Calculated properties

Within HSE06@PBE, a (0 1 0)-oriented surface of Ge₂STe (space group Cm) (d_slab = 4.0 Å) is found to have a calculated band gap of 1.51 eV.

Within HSE06, a two-dimensional structure of BiSbTe₃ (space group R3m) (1-layer-thick film) is found to have a calculated band gap of 1.21 eV.

Mg₃ZnO₄ (space group Pm3̄m) was studied in PBE0@PBE, where its calculated band gap equals 4.74 eV.

BiSbSe2Te (space group R3m) was studied in PBE+D3, where its calculated band gap equals 0.35 eV. Measurements on BiSbSe2Te (alloy, R-3m) find a band gap of 0.16 eV (300 K, onset of infrared transmittance).

A (0 1 0)-oriented surface of Al₆P₂As₃Sb (space group Cm) (d_slab = 18.2 Å) was studied in r²SCAN, where its calculated band gap equals 1.67 eV.

A two-dimensional structure of NaBiCl₄ (sodium tetrachlorobismuthate) (space group C2/m) (2L) was studied in HSEsol, where its calculated band gap equals 3.64 eV.

Li₃Cl₂I (space group I4/mmm) was studied in PBEsol, where its calculated band gap equals 4.45 eV.

A (1 1 0)-oriented surface of BC₂N (space group P222₁) (d_slab = 12.8 Å) was studied in PBEsol, where its calculated band gap equals 0.29 eV. Measurements on bulk BC2N (phase not stated) find a band gap of 2.1 eV (indirect, high-resolution EELS).

A slab cut parallel to the (001) plane of InTe (indium monotelluride) (approximately 9 Å thick, with Cd on the outermost In sites) was studied in AM05, where its calculated band gap equals 0.00 eV.

The (110) surface of ScNbGa2 (space group P4/mmm) (6.1 Å film) was studied in PW91, where its calculated band gap equals 0.00 eV.

A two-dimensional structure of PbBi₂Te₄ (space group R3m) (2L) was studied in r²SCAN, where its calculated band gap equals 0.00 eV. As measured, bulk PbBi2Te4 (phase not stated) has a band gap of 0.2 eV (approximate).

Within LDA, a (1 1 0)-oriented surface of orthorhombic tridymite (silicon dioxide) (space group C222₁) (d_slab = 8.8 Å) is found to have a calculated band gap of 2.55 eV. In experiments on bulk SiO2 (amorphous, fused silica), the band gap is 9.0 eV (298 K).

A (112̄0)-oriented surface of Al₂NP (space group R3m) (d_slab = 8.6 Å) was studied in PBE+D3, where its calculated band gap equals 0.69 eV.

A (112̄0)-oriented surface of thallium indium disulfide-II (d_slab = 7.7 Å) was studied in HSE06@PBE, where its calculated band gap equals 1.67 eV. Measurements on bulk TlInS2 (layered, C2/c) find a band gap of 2.28 eV (fundamental absorption edge).

A (112̄0)-oriented surface of LiNbS₃ (space group R3̄) (d_slab = 12.3 Å) was studied in PBEsol, where its calculated band gap equals 1.02 eV.

A two-dimensional structure of 4H-tin(IV) sulfide (space group P6₃mc) (1-layer-thick film) was studied in PBEsol, where its calculated band gap equals 1.49 eV. As measured, bulk SnS2 (4-layer polytype, P63mc) has a band gap of 2.22 eV (optical absorption).

A (0001)-oriented surface of InGaO₃ (space group R3̄) (d_slab = 9.3 Å) was studied in HSE06@PBE, where its calculated band gap equals 3.59 eV. Experiment gives bulk InGaO3 (β-Ga2O3 type, C2/m) a band gap of 3.3 eV (approximate).

MoSSe (space group P3̄m1) was studied in LDA (VWN), where its calculated band gap equals 0.49 eV. When MoSSe (Janus 1H monolayer, P3m1) is measured, the optical gap is 1.75 eV (monolayer, 77 K, photoluminescence).

Within PBE, a (1 1 0)-oriented surface of HgTe (mercuric telluride) (space group F4̄3m) (d_slab = 14.1 Å) is found to have a calculated band gap of 0.26 eV. In experiments on bulk HgTe (F-43m), the band gap is 0.0 eV (300 K).

B₂NP (space group P3m1) was studied in HSE06@PBE, where its calculated band gap equals 1.05 eV.

Within rSCAN, TiTaCo₆ (space group P4/mmm) is found to have a calculated band gap of 0.00 eV.

Within vdW-DF-cx, CdZn4Se5 (space group R3m) is found to have a calculated band gap of 1.02 eV. Experiment gives Cd0.2Zn0.8Se (alloy, zincblende, F-43m) a band gap of 2.37 eV (film, 300 K, spectroscopic ellipsometry).

Within PBEsol, the (010) surface of CaV2O6 (space group C2/m) (7.3 Å film) is found to have a calculated band gap of 2.81 eV.

A sheet of α-SnSe (space group Pnma) (2 layers) was studied in optB86b-vdW, where its calculated band gap equals 0.77 eV. In the lab, SnSe (alpha phase, Pnma) shows a band gap of 1.4 eV (few layers, film, 6 layers, 4.2 K, scanning tunneling spectroscopy).

Within HSE06@PBE, a two-dimensional structure of BiSb₃Se₂Te₄ (space group Pm) (2L) is found to have a calculated band gap of 0.64 eV.

Within revPBE, the (010) surface of Na3PN2O6 (space group Imm2) (15.7 Å film) is found to have a calculated band gap of 2.34 eV.

A two-dimensional structure of 2H graphite (carbon) (1-layer-thick film) was studied in LAK, where its calculated band gap equals 0.00 eV. As measured, C (P63/mmc) has a band gap of 0.0 eV (film, 1 layer, electrical transport in field-effect transistors).

Within HSE06, Sc₂O₃ (scandia) (space group R3̄c) is found to have a calculated band gap of 6.01 eV. Experimentally, Sc2O3 (Ia-3) has a band gap of 6.0 eV (approximate).

Within PBE, a (1 1 0)-oriented surface of Sn₂SiGe (space group Imm2) (d_slab = 8.3 Å, hydrogen termination) is found to have a calculated band gap of 1.10 eV.

Within HSE06, a (0001)-oriented surface of beta-silicon nitride (d_slab = 7.3 Å) is found to have a calculated band gap of 3.21 eV. Experimentally, bulk Si3N4 (amorphous) has a band gap of 5.0 eV (stoichiometric).

A (101̄0)-oriented surface of TaMoN₂ (space group P3̄m1) (d_slab = 7.4 Å) was studied in LDA, where its calculated band gap equals 0.00 eV.

A (112̄0)-oriented surface of AlInO₃ (space group R3c) (d_slab = 5.2 Å) was studied in HSE06@PBE, where its calculated band gap equals 3.12 eV.